* KZn2(BO3)F2 (R32): r²SCAN rigidity modulus 24 GPa, modulus of elasticity 59 GPa
* Mg13Ir3 (R-3c): r²SCAN rigidity modulus 29 GPa, modulus of elasticity 75 GPa
* Ba2La2Se5 (Cmcm): r2SCAN+rVV10 rigidity modulus 18 GPa, modulus of elasticity 48 GPa
* AlB2-type TaB2 (P6/mmm): GGA-PBEsol rigidity modulus 215 GPa, modulus of elasticity 527 GPa [measured: shear modulus 228 GPa (powder), Young's modulus 550 GPa]
* TmIr2P2 (P4/nmm): r²SCAN rigidity modulus 62 GPa, modulus of elasticity 168 GPa
* KNaS (Pnma): r2SCAN+rVV10 rigidity modulus 18 GPa, modulus of elasticity 44 GPa
* In2GaAs3 (I-4m2): r²SCAN rigidity modulus 33 GPa, modulus of elasticity 84 GPa
* YMgZn4 (P6/mmm): r²SCAN rigidity modulus 44 GPa, modulus of elasticity 111 GPa
* Dy5Ru2Te2 (Cmce): r²SCAN rigidity modulus 24 GPa, modulus of elasticity 65 GPa
* Sc4V2O9 (P-3c1): r²SCAN rigidity modulus 88 GPa, modulus of elasticity 229 GPa
* LaGa2Al2 (I4/mmm): r²SCAN rigidity modulus 38 GPa, modulus of elasticity 99 GPa
* CuRuO4 (Cmmm): r²SCAN rigidity modulus 88 GPa, modulus of elasticity 230 GPa
* Bi4Ta2O11 (P-1): r2SCAN+rVV10 rigidity modulus 50 GPa, modulus of elasticity 128 GPa
* NaZn2InTe4 (I-42m): r2SCAN+rVV10 rigidity modulus 11 GPa, modulus of elasticity 29 GPa
* Mn2SiO4 (R-3): r²SCAN rigidity modulus 20 GPa, modulus of elasticity 58 GPa [measured: Mn2SiO4 (Pnma): shear modulus 53.1 GPa (single crystal, 295 K, Brillouin spectroscopy)]
* beta-LiAl (Fd-3m): r²SCAN rigidity modulus 41 GPa, modulus of elasticity 97 GPa
* Mg2GaSbN4 (Pmn21): r2SCAN+rVV10 rigidity modulus 74 GPa, modulus of elasticity 189 GPa
* LiCaBi (Pnma): r²SCAN rigidity modulus 26 GPa, modulus of elasticity 62 GPa
* SrSnGeO5 (P-1): r2SCAN+rVV10 rigidity modulus 49 GPa, modulus of elasticity 127 GPa
* MgWIr2 (Fm-3m): r²SCAN rigidity modulus 63 GPa, modulus of elasticity 174 GPa
* Y6Ga2N (Fm-3m): r²SCAN rigidity modulus 44 GPa, modulus of elasticity 107 GPa
* Cr2Sb2O11 (R-3m): r2SCAN+U rigidity modulus 33 GPa, modulus of elasticity 76 GPa
* Ac3Cu2Ge4 (C2/m): r²SCAN rigidity modulus 51 GPa, modulus of elasticity 124 GPa
* Si2(CN2)N2 (Pba2): r2SCAN+rVV10 rigidity modulus 39 GPa, modulus of elasticity 97 GPa
* HoPt3 (Pm-3m): r²SCAN rigidity modulus 81 GPa, modulus of elasticity 213 GPa
* CaIn2O4 (Fd-3m): r2SCAN+U rigidity modulus 41 GPa, modulus of elasticity 112 GPa
* Sr5Ga2 (C2/c): r²SCAN rigidity modulus 10 GPa, modulus of elasticity 25 GPa
* Y5As4Te (Immm): r2SCAN+rVV10 rigidity modulus 55 GPa, modulus of elasticity 135 GPa
* GeAs2 (Pbam): r2SCAN+D4 rigidity modulus 17 GPa, modulus of elasticity 43 GPa
* Tl2Te2O5 (P21/c): r2SCAN+rVV10 rigidity modulus 14 GPa, modulus of elasticity 35 GPa
* RaNiS2 (Cmcm): r2SCAN+U rigidity modulus 24 GPa, modulus of elasticity 61 GPa
* AgZnInTe3 (Cc): r2SCAN+rVV10 rigidity modulus 16 GPa, modulus of elasticity 44 GPa